When HfZr3Se8 (space group Pm) is calculated with HSE06@PBE, the computed band-gap energy is 1.38 eV.

We ran HSE06@PBE on S7 Se1 W4 (space group P3m1) (under biaxial strain of +0.8% in the (0001) plane) and found that its computed band-gap energy is 1.20 eV.

When Mo10Ge3Si3 (space group Fmm2) (-2.4% uniaxial strain along [100]) is calculated with revTPSS, the computed band-gap energy is 0.00 eV.

We ran HSE06@PBE on Ag2 Al1 In1 Te4 (space group I-4) (under biaxial strain of +0.8% in the (001) plane) and found that its computed band-gap energy is 1.36 eV.

When a sheet of Ge2 S1 Se1 is calculated with GGA-PBE, the computed band-gap energy is 1.37 eV.

We ran GGA-PBE on Y6ScAlN8 (space group C2/m) (+0.5% biaxial strain in the (001) plane) and found that its computed band-gap energy is 0.18 eV.

We ran LDA (VWN) on niobium(III) nitride (NbN) (space group P63mc) and found that its computed band-gap energy is 0.00 eV. In experiments on NbN (phase not stated), the band gap is 0 eV (a metal, no gap).

When Al1 Ga2 In1 P4 (space group P-4m2) (uniaxially strained by +3% along [001]) is calculated with PBE+D3(BJ), the computed band-gap energy is 1.32 eV.

When Ge1 N4 O2 Si2 Ti1 (space group P1) is calculated with HSE06 hybrid DFT, the computed band-gap energy is 4.05 eV.

When antifluorite dipotassium monosulfide is calculated with PBE0@PBE, the computed band-gap energy is 4.26 eV.

When Hf3 O8 Zr1 (space group Amm2) (uniaxially strained by -1% along [001]) is calculated with optB88-vdW, the computed band-gap energy is 4.35 eV.

We ran HSE06@PBE on cubic lanthanum aluminium oxide (uniaxially strained by -0.8% along [111]) and found that its computed band-gap energy is 5.15 eV. When unstrained LaAlO3 (R-3c) is measured, the band gap is 5.6 eV (single crystal, optical measurement).

We ran GW (G₀W₀@PBE) on Cd3 S2 Se1 (space group P3m1) and found that its computed band-gap energy is 1.41 eV.

We ran HSE06@PBE on Ge1 N4 Si2 (space group R3m) (at 7.5 GPa) and found that its computed band-gap energy is 4.09 eV.

We ran GW (G₀W₀@PBEsol) on Ga1 In1 S2 (space group R3m) and found that its computed band-gap energy is 1.83 eV.

When theta-aluminum(III) oxide ((001) biaxial strain, ε∥ = +1.6%, ε⊥ = 0) is calculated with GGA-PBEsol, the computed band-gap energy is 4.25 eV. As measured, unstrained Al2O3 (θ, C2/m) has a band gap of 7.4 eV.